Simulation summary

cubic Br6Cs2HgIn (Fm-3m, cubic), P = 1.5 GPa
functional: PBEsol
V/N: 33.0 Å³/atom

Mn (Im-3m), at 3 GPa
functional: MACE-MPA-0 (machine-learned potential)
V/N: 10.7 Å³/atom
measured: Mn (I-43m) at ambient pressure: volume 12.20 Å³/atom (diffraction)

TiMoRu2N2 (P4mm)
functional: LDA
V/N: 11.4 Å³/atom

rhombohedral MgO6Sn2Zn (R3, rhombohedral), P = 6 GPa
functional: PBEsol
V/N: 11.0 Å³/atom

HfGeO4 (Cmmm)
functional: PET-MAD-S 1.6 (machine-learned potential)
V/N: 10.9 Å³/atom
measured: HfGeO4 (I41/a): volume 10.34 Å³/atom (diffraction)

monoclinic Al8BaZr (C2/m, monoclinic)
functional: MACE-MPA-0 (machine-learned potential)
V/N: 20.8 Å³/atom

rhombohedral BaSrTi2O6 (BST50) (R3m, rhombohedral), +1% biaxial strain parallel to (0001)
functional: PET-OMat-S+D3(BJ) (machine-learned potential)
V/N: 12.8 Å³/atom

CuAu-ordered AlAs2Ga (P-4m2, tetragonal)
functional: r2SCAN
V/N: 22.8 Å³/atom

RuCuAg (I4mm)
functional: PBEsol
V/N: 13.8 Å³/atom

rhombohedral BiGaIn2O6 (R3, rhombohedral)
functional: MACE-MPA-0 (machine-learned potential)
V/N: 13.3 Å³/atom

monoclinic HfO4Zr (P2_1/m, monoclinic)
functional: SevenNet-l3i5 (machine-learned potential)
V/N: 12.1 Å³/atom

monoclinic NiPtSi4Ti2 (Pm, monoclinic), -0.5% biaxial strain parallel to (010)
functional: PET-OMat-S (machine-learned potential)
V/N: 14.5 Å³/atom

monoclinic Al2GeO7Si (Cm, monoclinic)
functional: MACE-MPA-0 (machine-learned potential)
V/N: 10.8 Å³/atom

tetragonal AlN4Sc3 (P4/mmm, tetragonal)
functional: PBE
V/N: 10.9 Å³/atom

Ni7Pd (Fm-3m)
functional: r2SCAN
V/N: 11.2 Å³/atom

orthorhombic BN (boron nitride) (Fmm2, orthorhombic)
functional: r²SCAN+rVV10
V/N: 8.9 Å³/atom
measured: BN (F-43m): volume 5.91 Å³/atom (diffraction)

rhombohedral CdO6Sn2Zn (R3, rhombohedral), +1% biaxial strain parallel to (0001)
functional: PBE
V/N: 12.9 Å³/atom

hexagonal Al2O6SiZn (P-6m2, hexagonal), P = 3 GPa
functional: PET-OMat-S (machine-learned potential)
V/N: 10.1 Å³/atom

orthorhombic GeSi3Sn2 (Imm2, orthorhombic), under uniaxial strain of +1.5% in the [010] direction
functional: PBEsol
V/N: 25.0 Å³/atom

orthorhombic Mo3ReS8 (Imm2, orthorhombic), P = 3 GPa
functional: PBE+D3(BJ)
V/N: 16.3 Å³/atom

Pt3SSe5 (P3m1), +1.5% biaxial strain in the (0001) plane
functional: PBE+D3(BJ)
V/N: 19.4 Å³/atom

tetragonal Cl6NaPb2Rb (P4/mmm, tetragonal)
functional: PBE+D3
V/N: 37.1 Å³/atom

Ga7As6Sb (I-4m2), -1.6% biaxial strain in the (001) plane
functional: PET-OMat-S (machine-learned potential)
V/N: 24.2 Å³/atom

MgZnSiO4 (I212121)
functional: PBEsol
V/N: 11.3 Å³/atom

La2RuScO6 (P4/mmm), at 3 GPa
functional: PBEsol
V/N: 12.3 Å³/atom

Pb5S2Se3 (R-3m), +1% uniaxial strain along [11-20]
functional: PET-OMat-S (machine-learned potential)
V/N: 28.9 Å³/atom

rhombohedral CdH6Pt (R-3, rhombohedral)
functional: PBEsol
V/N: 8.9 Å³/atom

InGaAlP3 (Imm2)
functional: revPBE
V/N: 23.1 Å³/atom

orthorhombic Ga2KSb2Y (Pmm2, orthorhombic), P = 3 GPa
functional: PBE
V/N: 26.7 Å³/atom

NbP (P-6m2)
functional: PET-OMAD-S (machine-learned potential)
V/N: 15.5 Å³/atom

B2 CaHg
functional: RPBE
V/N: 29.1 Å³/atom

tetragonal Al2CoNb (P4/mmm, tetragonal), spins antiparallel between neighbouring (110) planes
functional: PBEsol
V/N: 14.1 Å³/atom